Calculated properties

At the GGA-PBEsol level, Ge<sub>5</sub>Si<sub>2</sub>C<sub>3</sub> in Cm (at p = 12 GPa) shows a DOS within ~0.2 eV of E<sub>F</sub> of 0.288 states/eV per atom.
At the GW (G0W0 from PBE) level, stishovite (silica) (uniaxially strained by +1.2% along [110]) shows a calculated electronic band gap of 7.66 eV. In experiments on unstrained SiO2 (P42/mnm), the optical gap is 8.75 eV (single crystal, 290 K, optical absorption threshold).